1. TiAl (titanium monoaluminide) (space group #187), biaxially strained by +3% in the (0001) plane, cell otherwise fixed: PBE lowest ω_opt(Γ) (< 0 if imaginary) 172.5 cm^-1
2. MgSnZn2O4 (space group #156): SevenNet-l3i5 (machine-learned potential) (remark: without LO-TO splitting) highest optical phonon frequency at Γ 545 cm^-1
3. CaLa2TiO6 (space group #14), -0.75% axial strain in the [010] direction: PBEsol E(ε) − E(0) 0.370 meV per atom, uniaxial tensile stress (negative in compression) -1.115 GPa
4. GaB4P5 (space group #8), +1.2% equibiaxial strain in (001): PBEsol average volume per atom 13.2 Å³/atom
5. TiV2NbO8 (space group #35): PBEsol lattice parameter along the a axis 6.503 angstrom, lattice parameter b 6.554 angstrom, length of lattice vector c 5.851 angstrom, ρ 4.936 g/cc, avg. NN distance r_NN 1.909 angstrom, smallest first-neighbour distance of vanadium 1.852 angstrom
6. K2TaCl6 (potassium hexachlorotantalate(IV)) (space group #225), 1 GPa: PBE electronic DOS in a window of about ±0.2 eV centered on the Fermi energy 0.747 states/eV per atom
7. θ-aluminum(III) oxide (space group #12), biaxially strained by -4.5% in the (001) plane, cell otherwise fixed: PBEsol E(ε) − E(0) 54.23 meV per atom, avg. in-plane stress (+ = tension) -21.27 GPa, m_h* (harmonic average over directions) 4.174 m0
8. Co (cobalt metal) (space group #225): LDA elastic stiffness constant C12 216.9 GPa, elastic stiffness constant C44 173.6 GPa, largest local magnetic moment (spin contribution) 1.660 μB; vs experimental value: C12 160 GPa (298 K), C44 92 GPa (298 K); Co (cubic close-packed (fcc), nanocrystalline, Fm-3m): ordered moment 1.8 μB (film, 21.6 nm, for Co, 300 K, SQUID magnetometry)
9. pyrochlore yttrium hafnate (space group #227), -1% equibiaxial strain in (001): PBEsol E(ε) − E(0) 3.138 meV per atom, avg. in-plane stress (+ = tension) -3.730 GPa
10. Mn3Zn (space group I4/mmm): PBEsol total magnetic moment per atom 0.53 Bohr magnetons per atom
11. Zr3Ti4N7 (space group #12): PET-OMAD-S (machine-learned potential) Hill shear modulus 138.0 GPa, E_Hill 349.2 GPa
12. Cu2InScO4 (space group P-3m1): PBE lowest ω_opt(Γ) (< 0 if imaginary) 45.03 cm^-1
13. TaWMoAs3 (space group #38): PET-MAD-S 1.6 (machine-learned potential) incompressibility 179 GPa
14. TaW2Mo (space group #12), C2/m atomic arrangement with 67% mixed pairs: EAM (force field) shear sound speed (polycrystalline) 2.730 km/s, Θ_D (elastic) 358.3 K
15. Nb5B2Si (space group #140): SevenNet-l3i5 (machine-learned potential) E_form -0.67 eV per atom
16. ordered Sn0.25Si0.75 (space group #10): r2SCAN lattice parameter along the a axis 5.729 angstrom, lattice parameter b 4.035 angstrom, length of lattice vector c 8.060 angstrom, ρ 3.618 g/cc, avg. NN distance r_NN 2.419 angstrom, lattice parameter β (conventional cell) 90.23 deg